Calculations on RbBiTe$_2$ (P6$_3$/mmc, #194) with MACE-MPA-0 (machine-learned potential) (remark: without LO-TO splitting) yield a top optical phonon of 154 cm-1.
Calculations on LaB$_6$ (Pm$\bar{3}$m, #221) (at 6 GPa) with DFT-PBEsol (remark: without LO-TO splitting) yield a top optical phonon of 1350 cm-1. Measurements on LaB6 (Pm-3m) at ambient pressure find a highest zone-centre phonon of 1262 cm⁻¹ (single crystal, A1g mode, highest of the Raman-active modes, Raman scattering).
With PET-OMAD-S+D3(BJ) (machine-learned potential), we obtain for InAlPSb (Pmm2, #25) (-3% uniaxial strain along [001], other dimensions held) (remark: without LO-TO splitting) a top optical phonon of 415 cm-1.
With SevenNet-l3i5 (machine-learned potential), we obtain for KLaTiO$_4$ (I4mm, #107) (remark: without LO-TO splitting) a top optical phonon of 604 cm-1.
Calculations on TiZr5N6 (C2/m) with PET-MAD-S 1.6 (machine-learned potential) (remark: without LO-TO splitting) yield a top optical phonon of 526 cm-1.
Calculations on Zr2N2S (P63/mmc) (+1.5% shear strain between [1-100] and [11-20]) with DFT (LDA) (remark: without LO-TO splitting) yield a top optical phonon of 642 cm-1.
With PET-OMAD-S (machine-learned potential), we obtain for 2H-AlP (-2% uniaxial strain along [1-100]) (remark: without LO-TO splitting) a top optical phonon of 438 cm-1.
With DFT (LDA), we obtain for BN (P$\bar{6}$m2, #187) (-0.8% biaxial strain in the (0001) plane) (remark: without LO-TO splitting) a top optical phonon of 1442 cm-1. Measurements on unstrained BN (hexagonal layered (h-BN), P63/mmc) find a highest zone-centre phonon of 1365 cm⁻¹ (powder, Raman spectroscopy).
With r2SCAN+rVV10, we obtain for Hg$_2$ZnS$_2$Se (P3m1, #156) (-3% uniaxial strain along [1-100]) (remark: without LO-TO splitting) a top optical phonon of 301 cm-1.
Calculations on anatase TiO$_2$ with PET-OMAD-S (machine-learned potential) (remark: without LO-TO splitting) yield a top optical phonon of 612 cm-1. As measured, TiO2 (I41/amd) has a highest zone-centre phonon of 639 cm⁻¹ (anatase, powder, Raman).
Calculations on ZnTiO$_3$ (Pna2$_1$, #33) (+1.5% biaxial strain in the (001) plane) with DFT-PBE (remark: without LO-TO splitting) yield a top optical phonon of 752 cm-1.
Calculations on GeCO$_4$ (Cc, #9) with SevenNet-l3i5 (machine-learned potential) (remark: without LO-TO splitting) yield a top optical phonon of 1123 cm-1.
Calculations on Al$_2$AsSb (P3m1, #156) (-3% biaxial strain in the (0001) plane, other dimensions held) with DFT-PBEsol (remark: without LO-TO splitting) yield a top optical phonon of 379 cm-1.
Calculations on TaMoN$_2$ (R$\bar{3}$m, #166) with PET-OMat-S (machine-learned potential) (remark: doubtful: it relaxed to a cell whose proportions differ from the given one's by over 8%; without LO-TO splitting) yield a top optical phonon of 534 cm-1.
Calculations on LaRu$_2$As$_2$ (I4/mmm, #139) with DFT-r2SCAN (remark: without LO-TO splitting) yield a top optical phonon of 277 cm-1.
With DFT-PBE, we obtain for SnGeO$_4$ (Cmmm, #65) (remark: without LO-TO splitting) a top optical phonon of 744 cm-1.